Simulation summary

| Compound | Symmetry | System | experimental value | Method | Remark | Result |
|---|---|---|---|---|---|---|
| KInS2 | R-3m | +0.75% (0001) biaxial strain | - | HSE06@PBE | - | computed band gap 2.88 eV |
| PbO | - | sheet | - | PBEsol | - | computed band gap 2.64 eV |
| Cd2HgSeTe2 | P3m1 | - | - | Stillinger-Weber (force field) | without LO-TO splitting | highest zone-center phonon 236 cm-1 |
| NiTe | R3m | - | NiTe (P63/mmc): volume 18.15 Å³/atom (diffraction) | r2SCAN | - | volume 19.1 Å³/atom |
| alpha-cristobalite GeO2 | - | +1.6% (110) biaxial strain | - | PBEsol | - | strain normal to the (110) plane -0.956 % |
| GeSSe | P2/m | - | - | PBE+D3(BJ) | - | formation energy -0.24 eV/atom |
| InGaAlAs3 | P3m1 | lattice fixed to that of InGaAlP3 | - | PBE | - | mean distance to the nearest neighbour 2.415 Å; mean distance from the As site to its 4 nearest neighbours 2.452 Å |
| La2RuAlO6 | I4/m | - | - | MS2 | doubtful: it includes the strain energy of another functional's geometry | formation energy -2.92 eV/atom |